Calculated properties

According to LAK, tetragonal Ge2SeTe [P4/mmm] (under 0.5 GPa pressure) has a cell volume per atom of 26.0 Å3/atom.
According to Stillinger-Weber (force field), HgZnS2 [P3m1] (+1.6% biaxial strain in the (0001) plane) has a cell volume per atom of 22.7 Å3/atom.
According to PET-OMat-S (machine-learned potential), rhombohedral MnTe [R-3m] has a cell volume per atom of 23.9 Å3/atom. Experimentally, MnTe (P63/mmc) has a volume of 25.08 Å³/atom (diffraction).
At the CHGNet 0.3.0 (machine-learned potential) level, Ca2TiNbO6 [P4/mmm] shows a cell volume per atom of 12.6 Å3/atom.
At the LDA level, PbGeSbAs [R3m] shows a cell volume per atom of 27.0 Å3/atom.
According to GGA-PBE, SrMgOS [R3m] has a cell volume per atom of 18.1 Å3/atom.
At the SevenNet-0 (machine-learned potential) level, rhombohedral Ba4MgCdSn2 [R-3m] shows a cell volume per atom of 39.0 Å3/atom.
According to GGA-PBEsol, monoclinic AuZnP3 [C2/m] (uniaxially strained by -3% along [100]) has a cell volume per atom of 17.7 Å3/atom.
According to r²SCAN, cubic EuSrHfZrO6 [F-43m] (under 6 GPa pressure) has a cell volume per atom of 13.6 Å3/atom.
At the PET-MAD-S 1.6 (machine-learned potential) level, tetragonal Ca2Pb3Ge3 [P-4m2] shows a cell volume per atom of 25.0 Å3/atom.
According to r²SCAN, tetragonal BaMg2PAs [P4mm] has a cell volume per atom of 28.9 Å3/atom.
According to GGA-PBE, Cd2MgS3 [I-4m2] has a cell volume per atom of 24.9 Å3/atom.